Simulation summary

GFN1-xTB (tight binding) predicts that Ge3SiC2 [Cm] has a Debye temperature from elastic wave velocities of 461.2 K. HSE03 gives rhombohedral Ga4NiPt2Y [R-3m] a calculated band gap Eg of 0.0 eV. r2SCAN gives monoclinic ordered Cd0.6Zn0.4S0.2Te0.8 [Cm] a Hill shear modulus of 18.49 GPa, a Hill-averaged Young's modulus of 49.02 GPa, a polycrystalline Poisson's ratio ν (Hill average) of 0.326, a longitudinal sound speed in the polycrystalline material of 3.592 km s⁻¹ and a S-wave velocity of the polycrystalline material of 1.827 km s⁻¹. LDA predicts that orthorhombic Al2B3In3P8 [P222] (+2% isotropic strain within the (010) plane) has a direction-averaged hole mass mh (harmonic mean) of 0.249 mₑ. HSE06 gives monoclinic Cu2GeO3 [Cm] a ΔEf of -0.8 eV per atom. PBEsol predicts that Pt5Al3 [Cmmm] has a mean atomic volume of 14 A^3/atom. r2SCAN predicts that BaGe3Te4 [Pm] (+1.5% biaxial strain in the (100) plane) has a maximum first-shell bond length around barium of 3.747 Å and a lattice strain perpendicular to the (100) planes of -1.957 %. GW (G0W0 from HSE06) predicts that cubic C3Y4 [I-43d] has a calculated band gap Eg of 1.1 eV. r2SCAN gives tetragonal CdF6Hf [P4/mmm] (-2.25% isotropic strain within the (001) plane) (remark: doubtful: two programs disagree under PBEsol) a smallest first-neighbour distance of fluorine of 1.909 Å and a lattice strain perpendicular to the (001) planes of 0.557 %. r²SCAN-L predicts that rhombohedral CoMnO6Y2 [R-3] (remark: doubtful: it includes the strain energy of another functional's geometry) has a ΔEf of -2.7 eV per atom. WC gives PbCd2SeTe2 [Cm] a mean atomic volume of 36 A^3/atom. PET-OMat-S (machine-learned potential) gives La3Tl [Pm-3m] a ΔEf of -0.2 eV per atom. PET-OMAD-S (machine-learned potential) predicts that orthorhombic PdSn4 [Ccce] (+3% isotropic strain within the (001) plane) has a ΔE vs. the undeformed cell of 11.75 meV/atom and an avg. in-plane stress (+ = tension) of 2.567 GPa. r²SCAN+D3(BJ) predicts that rhombohedral BiSe3Sn [R-3] (-1.6% isotropic strain within the (0001) plane) has a mean atomic volume of 29 A^3/atom. LAK predicts that WNb2S6 [P-6m2] (at 1.5 GPa) has a mean density of states in a window of roughly ±0.2 eV centred on EF of 0.567 states/eV per atom. HSE06+D3(BJ) predicts that triclinic C11H15AuCl2N2O2 [P1] has a calculated band gap Eg of 2.7 eV. HSE06 gives TiCrP [P-62m] a mean atomic volume of 12 A^3/atom. When it is measured, the volume is 12.96 Å³/atom (diffraction). PBEsol predicts that monoclinic CrO12W3 [Cm] (at p = 10 GPa) has a calculated Eg^dir of 1.167 eV. r²SCAN-L predicts that cubic LuB12 (lutetium dodecaboride) [Fm-3m] has a ΔEf of -0.2 eV per atom. r²SCAN+rVV10 gives monoclinic Bi3S4 [C2/m] a mean atomic volume of 26 A^3/atom. PET-OMAD-S (machine-learned potential) gives orthorhombic CLa3P [Cmcm] a ΔEf of -0.6 eV per atom. RPA@r²SCAN predicts that B4NP2As [Pmm2] has a ΔEf of -0.2 eV per atom. r2SCAN predicts that monoclinic Pb6STe5 [C2/m] (+2% isotropic strain within the (010) plane) has a me* of 0.16 mₑ. LDA gives MnGa2Se4 [I-4] (+1% uniaxial strain along [001], other dimensions held) a calculated band gap Eg of 0.7 eV. Experiment gives MnGa2Se4 (I-4) an optical gap of 2.5 eV (at 298 K, from a Tauc plot of absorption, on a single crystal). N12 predicts that rhombohedral InNTi2 [R-3m] has a mean atomic volume of 14 A^3/atom. r2SCAN gives Sn4C3O [Cmmm] a mean atomic volume of 14 A^3/atom. r²SCAN+rVV10 predicts that monoclinic Cl2O2Pb2Zn [C2/m] has a me* of 0.45 mₑ. PBEsol predicts that orthorhombic Ag7Ga [Pmmm] has a bulk modulus K of 114 GPa. r2SCAN predicts that rhombohedral CrMg3O6 [R3] has a direction-averaged hole mass mh (harmonic mean) of 1.470 mₑ, a Hill shear modulus of 61.08 GPa, a Hill-averaged Young's modulus of 159.3 GPa, a c11 of 256.7 GPa and a c12 of 97.68 GPa. WC gives cubic Ag3V [Pm-3m] a mean density of states in a window of roughly ±0.2 eV centred on EF of 0.713 states/eV per atom, a mean carrier speed at the Fermi energy of 3.569 10⁵ m/s, an electron spin polarization in an energy window around EF of 33.80 %, a largest on-site spin moment of 2.610 μ_B, a Hill shear modulus of 31.50 GPa and a Hill-averaged Young's modulus of 86.34 GPa. HSE06 gives Al4N2PAs [R3m] a calculated band gap Eg of 0.0 eV. evGW0@r²SCAN gives monoclinic ordered Mg0.6Cd0.2Hg0.2Se0.2Te0.8 [Cm] a calculated band gap Eg of 2.4 eV.